According to PBEsol, Pt [Fm-3m] has a volume per atom of 15.0 Å³ per atom. In experiments on it, the volume is 15.08 Å³/atom (diffraction).